MgNH (P6/m): theory against experiment

### Volume
| source | value | notes |
|---|---|---|
| r2SCAN | 11.82 Å³/atom | calculated |
| measured | 11.87 Å³/atom | 300 K, diffraction |